- B5C2 in C2: r2SCAN meta-GGA shear modulus 291 GPa, elastic modulus (E) 639 GPa
- Fe3Co2Si2 in P-4m2: r2SCAN meta-GGA shear modulus 98 GPa, elastic modulus (E) 252 GPa
- La₃Ti₂N₆ in I4/mmm, #139: r2SCAN meta-GGA shear modulus 78 GPa, elastic modulus (E) 201 GPa
- Cd₄TeSe₃ in Cm, #8: r²SCAN+rVV10 shear modulus 14 GPa, elastic modulus (E) 39 GPa
- Ba2Fe2Zn2As3P in P4mm: r2SCAN meta-GGA shear modulus 34 GPa, elastic modulus (E) 86 GPa
- VP (vanadium monophosphide) in I4₁md, #109: r2SCAN meta-GGA shear modulus 120 GPa, elastic modulus (E) 296 GPa
- ZnGeSb₂ in R3m, #160: r²SCAN+rVV10 shear modulus 22 GPa, elastic modulus (E) 58 GPa
- Cu₃FeRh₄O₉ in P-6m2, #187: r²SCAN+U+rVV10 shear modulus 48 GPa, elastic modulus (E) 134 GPa
- pyrochlore-type lanthanum zirconium oxide: r2SCAN meta-GGA shear modulus 89 GPa, elastic modulus (E) 228 GPa; vs measured: shear modulus = 94.2 GPa (pyrochlore, ceramic, 298 K, fully dense value, ultrasonic pulse-echo), Young's modulus = 236.2 GPa (polycrystal, 95.5% dense, pulse-echo)
- LiCuZnIn2Te5 in P1: r²SCAN+rVV10 shear modulus 17 GPa, elastic modulus (E) 46 GPa
- Ba2Mn2OSe2F2 in I4/mmm: r2SCAN meta-GGA shear modulus 33 GPa, elastic modulus (E) 86 GPa
- Pd₂MnGa in I4/mmm, #139: r2SCAN meta-GGA shear modulus 38 GPa, elastic modulus (E) 106 GPa
- Th₂GaSi₃ in Imm2, #44: r2SCAN meta-GGA shear modulus 43.1 GPa, elastic modulus (E) 114 GPa
- SrBiCrTcO₆ in R3, #146: r2SCAN meta-GGA shear modulus 83 GPa, elastic modulus (E) 211 GPa
- V₂Mn₂C₃ in R-3m, #166: DFT (PBEsol) shear modulus 108 GPa, elastic modulus (E) 286 GPa
- YSc(BO₃)₂ in C2, #5: r2SCAN meta-GGA shear modulus 48 GPa, elastic modulus (E) 129 GPa
- Al10Ge2O19 in Cmc21: r2SCAN meta-GGA shear modulus 77 GPa, elastic modulus (E) 200 GPa
- Y₆Co₁₃Cu₅ in P-3m1, #164: r2SCAN meta-GGA shear modulus 36 GPa, elastic modulus (E) 98 GPa
- ZrP₂S₆ in P4₂/m, #84: r2SCAN meta-GGA shear modulus 15 GPa, elastic modulus (E) 37 GPa
- Ti₃OsIr in C2/m, #12: r2SCAN meta-GGA shear modulus 107 GPa, elastic modulus (E) 277 GPa
- MgAu in I4₁/amd, #141: r2SCAN meta-GGA shear modulus 36 GPa, elastic modulus (E) 96 GPa
- Nb4Co2N in Fd-3m: r2SCAN meta-GGA shear modulus 103 GPa, elastic modulus (E) 270 GPa
- delafossite CuAlO2 in R-3m: r²SCAN+U shear modulus 83 GPa, elastic modulus (E) 217 GPa
- MoCrB₄ in P3m1, #156: r2SCAN meta-GGA shear modulus 223 GPa, elastic modulus (E) 526 GPa
- SrGdMnFeO6 in P21: r²SCAN+U shear modulus 97 GPa, elastic modulus (E) 246 GPa
- ferroelectric orthorhombic hafnium dioxide: r2SCAN meta-GGA shear modulus 119 GPa, elastic modulus (E) 302 GPa; vs measured: HfO2 (P21/c): shear modulus = 109.2 GPa (powder, sonic resonance at room temperature); HfO2 (monoclinic, P21/c): Young's modulus = 240 GPa (298 K)
- Ba3IrO6 in R-3: r2SCAN meta-GGA shear modulus 32 GPa, elastic modulus (E) 85 GPa
- V₄Pd₅Cu in P4/m, #83: r2SCAN meta-GGA shear modulus 71 GPa, elastic modulus (E) 186 GPa
- YPtGe in Imm2: r2SCAN meta-GGA shear modulus 49 GPa, elastic modulus (E) 129 GPa
- YMgScZrO6 in R3: r2SCAN meta-GGA shear modulus 78 GPa, elastic modulus (E) 201 GPa
- LiAlBPN₄ in I-4, #82: r2SCAN meta-GGA shear modulus 158 GPa, elastic modulus (E) 387 GPa
- Ag₂SeO₄ (silver(I) selenate) in Fd-3m, #227: r2SCAN meta-GGA shear modulus 11 GPa, elastic modulus (E) 30 GPa